Computed values

Compound, Symmetry, Case, experiment, Functional, Remark, Result
C₄H₆, No. 12, -0.75% equibiaxial strain in (001), -, r²SCAN+D3(BJ), -, electron effective mass 0.67 mₑ
VCa₃N₃, No. 63, -, "a = 8.544, b = 10.38, c = 5.064 Å (diffraction, on the paper's own axes)", DFT (r2SCAN), -, ρ 3.175 g/cc; mean NN distance 2.079 angstrom; cell parameter a 8.510 angstrom; unit-cell edge length b 10.35 angstrom; lattice parameter c 5.064 angstrom; average nearest-neighbor distance at the 5-coordinate Ca site 2.559 angstrom
orthorhombic beryllium silicon nitride, No. 33, -, -, TASK, -, electron effective mass 0.46 mₑ
Zn₃Sb₂ (trizinc diantimonide), No. 12, -1.2% equibiaxial strain in (010), -, PET-MAD-S 1.6 (machine-learned potential), -, strain-induced change in total energy 2.015 meV per atom; mean in-plane normal stress in the tension-positive convention -1.071 GPa
Al₇PAs₂Sb₄, No. 160, -, -, DFT (r2SCAN), -, ΔEf -0.37 eV atom⁻¹
NiPtFe₃Mn, No. 25, external pressure of 2.5 GPa, -, DFT (r2SCAN), -, net spin moment 2.17 μ_B/atom
CdTi₂I₄, No. 12, +0.8% equibiaxial strain in (001), -, DFT (r2SCAN), -, longest Cd–X distance (X = first-shell neighbor) 4.139 angstrom; lattice strain perpendicular to the (001) planes -0.218 %
AlCo₅, No. 189, -1% equibiaxial strain in (0001), -, DFT (LDA), -, N(E) within ~0.2 eV of EF 1.325 states/eV per atom; degree of spin polarisation around EF -58.64 %; highest spin magnetic moment among all atomic sites 1.312 μ_B; strain-induced change in total energy 3.635 meV per atom; mean in-plane normal stress in the tension-positive convention -5.193 GPa
Ba3La6CoCu2, P-31m, P-31m order with 33% unlike pairs, -, r²SCAN+rVV10, -, cell volume per atom 37.5 Å³/atom
CuNi₂, No. 164, -, -, DFT (PBEsol), -, cell volume per atom 10.7 Å³/atom
GaPd₆Mg, No. 123, -, -, DFT (r2SCAN), -, stiffness matrix element C33 181.6 GPa; stiffness matrix element C44 68.14 GPa; ν (Hill average) 0.396
SnMo₂C, No. 160, -, -, PET-OMAD-S (machine-learned potential), -, cell volume per atom 14.4 Å³/atom
AgInTe₂ (silver indium telluride), No. 29, -, AgInTe2 (I-42d): band gap 0.95 eV (photoconductivity), B1WC, -, computed band gap 0.53 eV
Ag₄Mg₂CaSr, No. 25, +2.4% equibiaxial strain in (010), -, DFT (r2SCAN), -, cell volume per atom 25.2 Å³/atom
D019 Fe₃Ge, -, under uniaxial strain of +2.4% in the [0001] direction, "unstrained Fe3Ge (ε (hexagonal), P63/mmc): saturation moment per atom 1.65 μB", DFT (LDA), -, net spin moment 1.49 μ_B/atom
C₁₂H₂₈NiP₂Se₄, No. 14, external pressure of 6 GPa, -, r²SCAN+rVV10, doubtful, electron effective mass 2.10 mₑ
GaY₆ScN₈, No. 156, constrained to the ScIn₆GaN₈ lattice, -, SOGGA11-X, -, threshold energy for strong absorption (10 per micrometer) 6.101 eV; reflectivity R(λ = 589 nm) 14.49 %; n at 589 nm 2.230; optical extinction coefficient at a wavelength of 589 nm 0.000; n at 193 nm 3.256; optical extinction coefficient at a wavelength of 193 nm 0.487
Cu₅Ni₂Al, No. 12, external pressure of 5 GPa, -, DFT (PBEsol), -, cell volume per atom 11.0 Å³/atom
ZnWO4, I41/a, -, ZnWO4 (P2/c): formation enthalpy -293 kcal/mol (298 K), LAK, doubtful: it includes the strain energy of another functional's geometry, ΔEf -2.14 eV atom⁻¹
Pd₃Ir₄V, No. 139, constrained to the VIr₄Ni₃ lattice, -, BLYP, -, N(E) within ~0.2 eV of EF 0.784 states/eV per atom
YSc2S3, P-3m1, -, -, DFT (r2SCAN), -, cell parameter a 3.762 angstrom; lattice parameter c 9.229 angstrom; ρ 4.037 g/cc; mean NN distance 2.640 angstrom; minimum distance from S to its nearest neighbors 2.618 angstrom; longest S–X distance (X = first-shell neighbor) 2.740 angstrom
K2Pd2CoS4, Fmmm, spins alternating (100) planes, -, OFR2, -, net spin moment 0.00 μ_B/atom
ReMoTiSe₆, No. 8, -, -, rev-vdW-DF2, -, N(E) within ~0.2 eV of EF 0.274 states/eV per atom
SnSeHBr, No. 160, -, -, HSE06+D3(BJ), -, computed band gap 0.00 eV